| crystal | symmetry | system | theory | remark | result | expt. |
|---|---|---|---|---|---|---|
| La3PdGe3 | Imm2 | - | r2SCAN | - | formation energy -0.95 eV/atom | - |
| In5AlN3As3 | P31m | - | PET-OMAD-S (machine-learned potential) | - | formation energy 0.02 eV/atom | - |
| KSn2Se4 | Cm | - | r²SCAN+D3(BJ) | doubtful: it includes the strain energy of another functional's geometry | formation energy -0.71 eV/atom | - |
| ordered Sr0.2Ca0.8O(010) | C2/m | 5.1 Å thick layer | r2SCAN | - | electron affinity 1.46 eV | - |
| GeTe | - | Br_Te (2-fold site) in a sheet, on 1 of 16 sublattice sites | HSE06 | doubtful | substitution energy 0.26 eV | - |
| Ag2SnFCl5 | I4mm | - | PBEsol | - | density 3.242 g/cm³; mean distance to the nearest neighbour 2.377 Å; lattice constant a 7.337 Å; lattice constant c 10.10 Å; mean distance from Ag to its 12 nearest neighbours 3.642 Å | - |
| SnPS3 | - | Tl_Sn in a sheet, 25% Tl-doped | PBEsol | - | height between the outermost atoms 3.653 Å; mean distance from the doped site to its 6 nearest neighbours 3.180 Å; change in area per atom 0.138 % | - |
| ScBiSe3 | Cm | - | rVV10 | - | bulk modulus 38 GPa | - |
| MnAl | Pm-3m | Hg_Al, on 1 of 16 sublattice sites | r2SCAN | - | density of states within about 0.4 eV of the Fermi level 0.571 states/eV per atom; spin polarisation near the Fermi level -20.96 %; net spin moment of the cell 46.56 μB; largest spin moment on one atom 3.083 μB | - |
| ZrReS4 | - | nanosheet | r2SCAN | - | density of states within about 0.4 eV of the Fermi level 0.411 states/eV per atom | - |
| Rh5AuIn4 | P4/mmm | - | N12 | - | density of states within about 0.4 eV of the Fermi level 0.549 states/eV per atom | - |
| YSc2N3 | Cmcm | Si_N (next to 2 Sc and 3 Y), on 1 of 18 sublattice sites | PBEsol | - | substitution energy 6.14 eV | - |
| AgNCS | P21/m | - | r2SCAN | - | calculated band gap 2.31 eV | AgNCS (C2/c): band gap = 3.4 eV (powder, nanostructure, diffuse reflectance) |
| TiMoCo3Pt3 | P-4m2 | - | TM | - | magnetic moment 0.43 μB/atom | - |
| Ti4IrAu | P4/mmm | (110) surface, 4.3 Å film | HSEsol | - | density of states within about 0.2 eV of the Fermi level 0.817 states/eV per atom | - |
| VSe2 | R3m | - | r²SCAN+rVV10 | - | largest spin moment on one atom 1.117 μB | - |
| scheelite-type NaReO4 | - | - | MACE-MPA-0 (machine-learned potential) | - | volume 15.3 Å³/atom | - |
| Ge2Si5C | P3m1 | Ga_Si (site 3 of 5), on 1 of 20 sublattice sites | PBEsol | - | density of states within about 0.4 eV of the Fermi level 0.121 states/eV per atom | - |
| MgZn5S5Se | Cm | Mg_Zn⁰ (site 3 of 5), cell size N_atoms = 36 | HSE06 | - | calculated widest gap near the Fermi level 3.197 eV; calculated gap between filled and empty levels 3.197 eV | - |
| SrAu2SnS4 | I222 | - | PBEsol | - | hole mass (harmonic mean over directions) 0.504 m_e | - |
| matlockite-type BaFI | P4/nmm | S_F, on 1 of 8 sublattice sites | mBJ | - | net spin moment of the cell 1 μB; largest spin moment on one atom 0.535 μB | - |
| AsP5 | Cm | nanosheet, 1L | rev-vdW-DF2 | - | electron effective mass 0.18 m_e | - |
| ScAlN2 | P3m1 | (11-20) surface, 8.3 Å film | r2SCAN | - | ionization potential 4.61 eV | - |
| Ti4FeZn | P4/mmm | - | r2SCAN | - | density of states within about 0.4 eV of the Fermi level 0.731 states/eV per atom | - |
| ordered Mg0.75Zn0.25O(100) | Imm2 | 7.0 Å thick layer | HSE06 | - | mean distance to the nearest neighbour 1.965 Å; distance between the film's outermost nuclei 5.320 Å; shortest distance between two atoms 1.934 Å | - |
| Ba4Bi2O | P21/m | V_O⁰, cell size N_atoms = 28 | r2SCAN | - | mean outward shift of the defect site's first shell of neighbours 0.146 Å; largest shift of a host atom 0.223 Å | - |
| SnPtO4 | C2/m | nanosheet, 2L | sX-LDA | - | calculated band gap 3.79 eV | - |
| ordered BeSe0.5Te0.5(110) | I-42d | 9.5 Å thick layer | HSE06 | - | calculated smallest direct gap 3.154 eV | - |
| YNi2Zn | Pmma | (001) surface, 6.5 Å film | r²SCAN+rVV10 | - | calculated band gap 0.00 eV | - |
| SrCuIn3 | I4mm | Ag_Cu, on 1 of 5 sublattice sites | HSE06 | - | density of states within about 0.4 eV of the Fermi level 0.346 states/eV per atom | - |
| NaCN4H3O | Pmma | nanosheet, 2L | HSE06+D3 | - | calculated band gap 6.10 eV | - |
| Zr3Ir2RhAl3 | P31m | V_Al⁰, cell size N_atoms = 27 | r²SCAN+SOC | - | density of states within about 0.4 eV of the Fermi level 0.545 states/eV per atom | - |